{"formula": "CuBiSCl2", "sg": "Cmcm, #63", "case": "neutral vacancy on the S sublattice (V(S)), periodic cell with 30 atoms", "xc": "r2SCAN+rVV10", "calculated largest E_g near the Fermi energy [eV]": 0.721, "calculated highest occupied to lowest unoccupied eigenvalue gap [eV]": 0.721, "observed": "CuBiSCl2 (Cmcm): optical gap 1.25 eV (at an unstated temperature, by diffuse reflectance, on a polycrystalline sample)"}
{"formula": "wurtzite SnC", "sg": "P63mc", "case": "under -0.75% of biaxial strain in the (0001) plane", "xc": "mBJ", "calculated largest E_g near the Fermi energy [eV]": 1.368, "calculated highest occupied to lowest unoccupied eigenvalue gap [eV]": 1.368}
{"formula": "CdZn2Se3", "sg": "P3m1, #156", "xc": "PBE0@PBE", "calculated largest E_g near the Fermi energy [eV]": 2.413, "calculated highest occupied to lowest unoccupied eigenvalue gap [eV]": 2.413}
{"formula": "ordered W0.25Mo0.75S2", "sg": "Pmm2, #25", "xc": "PBE", "calculated largest E_g near the Fermi energy [eV]": 0.903, "calculated highest occupied to lowest unoccupied eigenvalue gap [eV]": 0.903}
{"formula": "ordered Cd0.75Mg0.25S0.5Se0.5", "sg": "Cmm2, #35", "case": "Mg-site Al (Al(Mg)), 1/4 substitution", "xc": "PBEsol", "calculated largest E_g near the Fermi energy [eV]": 1.091, "calculated highest occupied to lowest unoccupied eigenvalue gap [eV]": 0.000}
{"formula": "BeZn4SeTe4", "sg": "Cm, #8", "xc": "LDA", "calculated largest E_g near the Fermi energy [eV]": 0.824, "calculated highest occupied to lowest unoccupied eigenvalue gap [eV]": 0.824}
{"formula": "HfZrGe2O8", "sg": "C2", "case": "neutral Hf-on-Ge antisite (site 2 of 2), 24-atom cell", "xc": "r²SCAN", "calculated largest E_g near the Fermi energy [eV]": 4.769, "calculated highest occupied to lowest unoccupied eigenvalue gap [eV]": 4.769}
{"formula": "ordered Sc2S1.5Se1.5", "case": "two-dimensional structure", "xc": "HSE06", "calculated largest E_g near the Fermi energy [eV]": 2.434, "calculated highest occupied to lowest unoccupied eigenvalue gap [eV]": 2.434}
{"formula": "SiGe3O8", "sg": "Immm", "case": "neutral O vacancy (site 1 of 3), 36-atom cell", "xc": "HSE06@PBE", "calculated largest E_g near the Fermi energy [eV]": 2.651, "calculated highest occupied to lowest unoccupied eigenvalue gap [eV]": 2.651}
{"formula": "MgCdZnS3", "sg": "P3m1, #156", "case": "Cd-site Hg (Hg(Cd)) (site 2 of 2), 1/6 substitution", "xc": "r²SCAN", "calculated largest E_g near the Fermi energy [eV]": 1.896, "calculated highest occupied to lowest unoccupied eigenvalue gap [eV]": 1.896}
{"formula": "ordered Hf1.5Zr1.5N2O3", "sg": "Cm, #8", "case": "Hf-site vanadium (site 3 of 3), V doping level: 11.1%", "xc": "HSE03", "calculated largest E_g near the Fermi energy [eV]": 2.646, "calculated highest occupied to lowest unoccupied eigenvalue gap [eV]": 2.646, "net spin magnetisation per cell [Bohr magnetons]": 1, "largest single-site spin moment (m_max) [Bohr magnetons]": 0.838}
{"formula": "ordered H2Cd0.5Zn0.5O2", "sg": "P2/m, #10", "xc": "rev-vdW-DF2", "calculated largest E_g near the Fermi energy [eV]": 1.877, "calculated highest occupied to lowest unoccupied eigenvalue gap [eV]": 1.877}
{"formula": "PbSb2O3S3", "sg": "Cm, #8", "case": "neutral vacancy on the Sb sublattice (V(Sb)), periodic cell with 27 atoms", "xc": "LDA", "calculated largest E_g near the Fermi energy [eV]": 0.655, "calculated highest occupied to lowest unoccupied eigenvalue gap [eV]": 0.076}
{"formula": "HfSn2GeO8", "sg": "Imm2, #44", "xc": "r²SCAN", "calculated largest E_g near the Fermi energy [eV]": 2.449, "calculated highest occupied to lowest unoccupied eigenvalue gap [eV]": 2.449}
{"formula": "beta-Si3N4", "xc": "HSEsol", "calculated largest E_g near the Fermi energy [eV]": 5.716, "calculated highest occupied to lowest unoccupied eigenvalue gap [eV]": 5.716, "observed": "Si3N4 (amorphous): band gap 5.0 eV (stoichiometric)"}
{"formula": "BN", "sg": "P-6m2", "case": "neutral N interstitial, 48-atom cell", "xc": "PBE", "calculated largest E_g near the Fermi energy [eV]": 3.783, "calculated highest occupied to lowest unoccupied eigenvalue gap [eV]": 0.000, "observed": "undoped BN (P-6m2): optical gap 6.04 eV (deep-UV cryogenic micro-photoluminescence of the exciton)"}